Computed values

O6 Sc5(11-1) surface (C2/m) by r²SCAN => surface energy 1.32 J m⁻²
ReAlGe (I4mm) by r²SCAN => net spin moment 0.00 μB per atom
N4 Ti1 Zr3 (R-3m) by r²SCAN => spread of the SC gap Δ(k) over the FS (r2SCAN, incl. any SOC correction) 34 %, r2SCAN London penetration depth λ$_{L}$ in the clean limit, including any SOC correction 38 nm, ξ$_{0}$ (clean limit, r2SCAN + any SOC correction) 43 nm, product λ⟨ω²⟩ of EPC constant and mean square phonon frequency in r2SCAN, with any SOC correction 1166 meV², Allen–Dynes logarithmic average frequency 29.1 meV
P1 Sb1 Sn1 Zn1 (Cc) by perturbation theory (r2SCAN) => ε$_{∞}$ used in AMSET 14.0
Al2 Co15 Y2 (R-3m) by r²SCAN => incompressibility 157 GPa
Ge1 Sr4 Zn3 (Pmm2) by r²SCAN => ΔH$_{f}$ -0.34 eV/atom
MoSi2-type Zr$_{2}$Cu(116) surface by r²SCAN => work function 3.36 eV
Sb4 Ta5 (I4/m) by r²SCAN => volume per atom 21.1 Å³ per atom; vs observed: volume 20.62 Å³/atom (293 K, diffraction)
Ge1 Mg2 P4 Sn1 (I-4) by r²SCAN => calculated density 3.21 g cm⁻³, signed distance to the hull of all other phases (positive above) 7 meV/atom, cohesion energy 3.42 eV/atom
MgZr2 (R-3m), (0001) surface by r2SCAN+rVV10 => surface energy 1.39 J m⁻²
Hg6Tl (P4/mmm), (112) surface by r²SCAN => work function 3.98 eV
MnIrSi (Pnma), (201) surface by r²SCAN => surface energy 1.99 J m⁻²
As2 Cu3 Sr1(20-1) surface (C2/m) by r²SCAN => work function 4.22 eV
ZrTiN2 (R-3m), gap: HSE06 by an index that was given by hand (remark: with an index that was given by hand) => two-pitch best-focus delta of the mask 13.6 nm, thickness giving an optical density (OD) of 3 at a wavelength of 193 nm 58 nm, contrast of the reticle's dense line/space pattern 98.8 %, film n at 193 nm 3.60, imaginary refractive index k of the film at 193 nm 1.68
Ag2 B1 Ga1 Se4 (I-4) by HSE06, of the electrons alone, at long wavelengths => n$_{max}$ − n$_{min}$ 0.054, n 2.690
Ir2 V1 (I4$_{1}$/amd) by r²SCAN => net spin moment 0.14 μB per atom
TlHfTe2 (R-3m), (10-17) surface by r2SCAN+rVV10 (remark: perhaps lowered by a distortion) => surface energy 0.35 J m⁻²
Cu1 Mg1 O2 (C2/m) by r²SCAN => calculated minimum direct energy gap 1.75 eV
Hf1 O4 Sn1 (Cmmm) by DD-r2SCANH with spin-orbit coupling => smallest vertical gap relative to the band gap E$_{g}$, both from DD-r2SCANH 0.00 eV
wurtzite gallium mononitride by the Wannier-Mott model (on r2SCAN's masses and permittivity) (remark: by the Wannier-Mott model) => calculated E$_{b}$ of the optical-gap exciton 0.06 eV
O4 Pb1 Zr1(213) surface (I4$_{1}$/a) by r2SCAN+rVV10 => surface energy 1.35 J m⁻²
NdScBr3 (C2/m) by r2SCAN+rVV10 => G-modulus 12 GPa, E-modulus 31 GPa
Re1 Ti1 W1 (P4mm) by r²SCAN => G-modulus 113 GPa, E-modulus 297 GPa
Ti3AlN (Pm-3m) by r²SCAN => ΔH$_{f}$ -1.03 eV/atom
Fe2 La1 O7 Sr2 (I4/mmm) by r²SCAN => G-modulus 77 GPa, E-modulus 196 GPa
CsCl-type ZrRu(110) surface by r²SCAN => work function 4.19 eV
tetragonal thallium indium selenide (I4/mcm) by r2SCAN+rVV10 => calculated density 7.11 g cm⁻³, signed distance to the hull of all other phases (positive above) -41 meV/atom, cohesion energy 3.27 eV/atom; vs observed: density 7.18 g/cm³ (tetragonal, single crystal, 293 K)
Cu4 Ni3 Zn1 (P4mm) by r²SCAN => incompressibility 175 GPa
Ga9 Ni2 Sc3 (Immm) by r²SCAN => calculated density 6.54 g cm⁻³, signed distance to the hull of all other phases (positive above) 29 meV/atom, cohesion energy 3.89 eV/atom, D(E$_{F}$) 0.34 per eV per atom
Ag1 In2 Sb1 Te2 (I-4m2) by HSE06 => calculated electronic band gap 0.45 eV
perovskite SrBiO$_{3}$ by r2SCAN+rVV10 => incompressibility 125 GPa
LaGeH (Pnma), temperature: 300 by Boltzmann equation in r2SCAN => r2SCAN Boltzmann-equation mean phonon linewidth relative to frequency at 300 K 1.09 %, fraction of the phonon thermal conductivity carried by interband tunneling at 300 K (r2SCAN BTE) 1.04 %